crystal & symmetry & system & theory & result & measured \\
\hline
SrNbO₃ & I4/mcm, tetragonal & at a pressure of 2.5 GPa & r2SCAN meta-GGA & a 5.663 Å; unit-cell edge length c 8.070 Å; mass per unit volume 5.864 g cm⁻³; average nearest-neighbor distance 2.149 Å; average Nb-site bond length (6 nearest neighbors) 2.017 Å & - \\
BiSb₃Te₆ & Cm, monoclinic & (001) biaxial strain, ε = -1% & PBE+D3(BJ) & a 15.07 Å; unit-cell parameter b 4.212 Å; unit-cell edge length c 9.826 Å; mass per unit volume 7.155 g cm⁻³; average nearest-neighbor distance 2.912 Å; smallest first-neighbour distance of antimony 2.874 Å & - \\
BaPt₂S₃ & P4₁2₁2, tetragonal & - & DFT (PBE) & a 6.877 Å; unit-cell edge length c 12.43 Å; mass per unit volume 7.051 g cm⁻³; average nearest-neighbor distance 2.476 Å & a = 6.765, c = 12.349 Å (diffraction) \\
Cu₂ZnSnO₄ & P-3m1, trigonal & (0001) biaxial strain, ε = +0.75% & DFT (PBEsol) & a 3.271 Å; unit-cell edge length c 11.38 Å; mass per unit volume 5.905 g cm⁻³; average nearest-neighbor distance 1.886 Å; smallest first-neighbour distance of oxygen 1.760 Å; longest O–neighbour distance in the first coordination sphere 1.872 Å & - \\
FeNiAs6 & C2/m & - & DFT (PBE) & a 11.74 Å; unit-cell parameter b 8.310 Å; unit-cell edge length c 8.306 Å; lattice angle β of the conventional cell 134.9 degrees & - \\
G-phase Ti₆Co₇Al₁₆ & - & - & DFT (PBE) & a 11.77 Å & - \\
H2CdO2 & Cm & +2% uniaxial strain along [100] & DFT (PBEsol) & a 6.709 Å; unit-cell parameter b 9.993 Å; unit-cell edge length c 3.437 Å; mass per unit volume 4.927 g cm⁻³; average nearest-neighbor distance 1.250 Å; smallest first-neighbour distance of oxygen 0.986 Å & H2CdO2 (Cm): b = 10.223 Å (X-ray diffraction, on the paper's own axes); unstrained H2CdO2 (γ, monoclinic Im, Cm): density 4.81 g/cm³ (powder, directly measured density, not X-ray) \\
Ge₂ZrTiO₆ & I4mm, tetragonal & - & DFT (PBEsol) & a 5.384 Å; mass per unit volume 4.785 g cm⁻³; average nearest-neighbor distance 1.945 Å; smallest first-neighbour distance of titanium 1.710 Å; longest Ti–neighbour distance in the first coordination sphere 1.710 Å & - \\
SnSi2Ge3 & Imm2 & -2% uniaxial strain along [010] & DFT-LDA & a 4.018 Å; unit-cell parameter b 11.79 Å; unit-cell edge length c 5.728 Å; mass per unit volume 4.808 g cm⁻³; average nearest-neighbor distance 2.399 Å; smallest first-neighbour distance of silicon 2.361 Å & - \\
RuCo2Ni2Si10 & R3m & - & DFT (PBEsol) & a 3.781 Å; unit-cell edge length c 47.62 Å; mass per unit volume 5.215 g cm⁻³; average nearest-neighbor distance 2.300 Å; smallest first-neighbour distance of nickel 2.304 Å; longest Ni–neighbour distance in the first coordination sphere 2.392 Å & - \\
YGa₂N₃ & Cm, monoclinic & at a pressure of 2.5 GPa & DFT (PBEsol) & a 12.15 Å; unit-cell parameter b 3.370 Å; unit-cell edge length c 7.953 Å; mass per unit volume 5.694 g cm⁻³; average nearest-neighbor distance 1.978 Å; smallest first-neighbour distance of gallium 1.891 Å & - \\
LiBiI4 & Imma & - & r2SCAN meta-GGA & a 8.631 Å; unit-cell parameter b 8.847 Å; unit-cell edge length c 12.32 Å; mass per unit volume 5.109 g cm⁻³; average nearest-neighbor distance 3.045 Å; smallest first-neighbour distance of bismuth 3.065 Å & - \\
MnP-type PtGe & Pnma & -0.5% biaxial strain in the (001) plane & DFT (PBEsol) & a 5.711 Å; unit-cell parameter b 3.683 Å; unit-cell edge length c 6.124 Å; mass per unit volume 13.80 g cm⁻³; average nearest-neighbor distance 2.484 Å; smallest first-neighbour distance of germanium 2.484 Å & PtGe (Pnma): a = 5.75, b = 3.72, c = 6.11 Å (powder, X-ray diffraction, on the paper's own axes) \\
Se (selenium) & P3₁21, trigonal & - & PBE+D3(BJ) & a 4.062 Å; unit-cell edge length c 5.134 Å; mass per unit volume 5.364 g cm⁻³; average nearest-neighbor distance 2.444 Å; smallest first-neighbour distance of selenium 2.444 Å; longest Se–neighbour distance in the first coordination sphere 2.444 Å & a = 4.36, c = 4.95 Å (gray, 298 K), density 4.8 g/cm³ (hexagonal-rhombohedral, gray) \\
Mo₆C₅ & C2/m, monoclinic & (001) biaxial strain, ε = +1.6% & DFT (PBE) & a 5.450 Å; unit-cell parameter b 9.498 Å; unit-cell edge length c 5.279 Å; mass per unit volume 8.239 g cm⁻³; average nearest-neighbor distance 2.069 Å; smallest first-neighbour distance of carbon 1.976 Å & - \\
Al₂TaNbO₈ & Pnc2, orthorhombic & (100) biaxial strain, ε = +0.75% & r2SCAN meta-GGA & a 4.730 Å; unit-cell parameter b 4.510 Å; unit-cell edge length c 11.38 Å; mass per unit volume 6.236 g cm⁻³; average nearest-neighbor distance 1.886 Å; smallest first-neighbour distance of aluminum 1.874 Å & - \\